DFT results

At the LDA level, 3R-CuAlO2 shows an atomic volume of 9.6 A^3/atom. When it is measured, the volume is 10.04 Å³/atom (diffraction). At the r2SCAN0 level, Pb4Ga4GeS12 in No. 114 shows an atomic volume of 24.1 A^3/atom. Experiment gives it a volume of 23.43 Å³/atom (293 K, diffraction). According to HSE06, K2Mg(CO3)2 in R-3m has a C33 of 54.9 GPa, a C44 of 13.3 GPa and a C66 of 55.0 GPa. At the GGA-PBEsol level, hcp Zn in No. 194 shows an atomic volume of 14.1 A^3/atom. Experimentally, it has a volume of 15.21 Å³/atom (diffraction). According to r2SCAN0, D024 TiPd3 has an a-axis lattice constant of 5.473 Å and a c-axis lattice parameter of 8.930 Å. As measured, it has a = 5.49 Å (hP16). At the HSE06+D3 level, inverse spinel CoGa2O4 in No. 74 shows a Co spin magnetic moment ms of 2.59 Bohr magnetons. According to QSGW with the vertex, CaZnOS in No. 186 (at the r²SCAN equilibrium geometry) has a theoretical minimum vertical gap between the valence and conduction bands of 4.83 eV. Experiment gives it a band gap of 3.7 eV (hexagonal). According to rVV10, NiPS3 in No. 12 has an atomic volume of 18.9 A^3/atom. At the rev-vdW-DF2 level, gadolinium gallium garnet (Gd3Ga5O12) shows an incompressibility of 160 GPa. In the lab, Gd3Ga5O12 (Ia-3d) shows a bulk modulus of 172 GPa (garnet, single crystal, 298 K, from single-crystal stiffnesses). According to r²SCAN, α-quartz GeO2 has an a-axis lattice constant of 4.994 Å and a c-axis lattice parameter of 5.689 Å. In experiments on it, a = 4.987, c = 5.652 Å (α-quartz type, 299 K). According to DD-RSH-CAM with spin-orbit coupling, stephanite (Ag5SbS4) (at the r²SCAN equilibrium geometry) has a theoretical band-gap energy of 1.77 eV. Experimentally, it has a band gap of 1.6 eV (stephanite). At the optB86b-vdW level, half-Heusler ErPdBi shows an enthalpy of formation of -0.93 eV atom⁻¹. At the revTPSS level, zincblende BeTe shows an orientation-averaged shear modulus G of 40.3 GPa, an isotropic Young's modulus of 97.8 GPa, a Poisson's ratio of a randomly oriented polycrystal of 0.215, a C11 of 96.1 GPa, a C12 of 37.7 GPa and a C13 of 37.7 GPa. Measurements on BeTe (F-43m) find a C11 of 89 GPa (film, Raman frequencies of folded acoustic phonons). At the revPBE level, hcp Y in P63/mmc shows an atomic volume of 33.8 A^3/atom. When it is measured, the volume is 33.18 Å³/atom (diffraction). At the optB86b-vdW level, rocksalt CdO shows a νTO(Γ) of 254 cm-1. When it is measured, the zone-centre TO phonon is 270 cm⁻¹ (cubic). At the r²SCAN level, CrF2 in P21/c shows a Cr spin magnetic moment ms of 3.10 Bohr magnetons. When it is measured, the ordered moment is 3.96 μB (distorted rutile, for Cr).